Within DFT (PBE), the (001) surface of MnP-type PtGe (Pnma) (12.3 Å film) is found to have a ⟨dNN⟩ of 2.511 Å, a z_max − z_min of the slab's atomic positions of 11.43 Å and a shortest nearest-neighbor distance of 2.473 Å.
A thin (100)-oriented layer of AgIn (about 7 Å thick (on the ordered crystal's own axes), with Sn for the outermost In) was studied in DFT (PBE), where its work function equals 4.19 eV.
ZrGeTe4 (Cmc21) was studied in DFT (PBE), where its lattice parameter a equals 4.031 Å, its lattice constant b equals 17.17 Å, its c equals 11.13 Å, its D_calc equals 5.817 g/cm3, its ⟨dNN⟩ equals 2.763 Å and its shortest nearest-neighbor distance equals 2.718 Å. Experimentally, it has a = 3.979, b = 15.93, c = 10.996 Å (150 K, diffraction, on the paper's own axes).
ordered In₀.₂₅Ga₀.₇₅Sb (Amm2, #38) was studied in PET-OMAD-S (machine-learned potential), where its formation energy per atom equals -0.10 eV atom⁻¹.
Within PET-OMAD-S (machine-learned potential), ordered Ta₀.₅Nb₀.₅C (C2/m, #12) is found to have a lowest zone-center optical phonon frequency (negative if imaginary) of 92.37 cm^-1.
Within MACE-MPA-0+D3(BJ) (machine-learned potential), rhombohedral lanthanum gallate (R3̄c, #167) is found to have a formation energy per atom of -2.95 eV atom⁻¹.
Within WC, the (101̄0) face of hexagonal diamond silicon (P6₃/mmc, #194) (9.9 Å film, hydrogen-capped) is found to have an ionization potential (IP) of 4.55 eV.
The (010) face of lithium hafnate (Li₂HfO₃) (C2/c, #15) (4.5 Å film) was studied in DFT (PBE) (remark: doubtful: it includes the strain energy of another functional's geometry), where its surface energy σ equals 2.79 J m⁻².
Pb2HfTiO6 (R3m) was studied in DFT (PBEsol), where its conduction-band effective mass equals 1.28 m0.
A neutral rubidium monovacancy (8-fold site) in Rb₂Bi₃ (Fmmm, #69) (30-atom cell, Bi-rich) was studied in SevenNet-l3i5 (machine-learned potential) (remark: doubtful: it relaxed to a cell whose proportions differ from the given one's by over 8%), where its formation energy E_f equals 0.36 eV.
AlTaO4 (I41md) was studied in DFT (PBEsol), where its calculated electronic band gap equals 2.57 eV.
Within WC, Pt₃ZnSO₅ (Pm, #6) (remark: doubtful: it includes the strain energy of another functional's geometry) is found to have a formation energy per atom of -0.79 eV atom⁻¹.
Within SCAN, a neutral nickel monovacancy in CoNi₃Si₈ (Pm3̄m, #221) (24-atom cell) is found to have an average DOS within approximately ±0.4 eV of the Fermi level of 0.241 states/eV per atom.
HfVO₄ (Cmmm, #65) was studied in DFT (PBEsol), where its highest spin moment of any atom equals 1.017 μB.
Within LAK, substitutional silicon on the aluminum site (next to 4 Ag and 8 Al) in AgAl₃ (P4/mmm, #123) (under -1% of biaxial strain in the (001) plane, 8.33% Si) is found to have an average DOS within approximately ±0.4 eV of the Fermi level of 0.335 states/eV per atom.
A nanosheet of CuCrTe₂ (P4̄m2, #115) (3 layers) was studied in DFT-LDA, where its average DOS within approximately ±0.2 eV of the Fermi level equals 0.627 states/eV per atom, its spin polarization ratio near the Fermi energy equals 99.96 % and its highest spin moment of any atom equals 3.401 μB.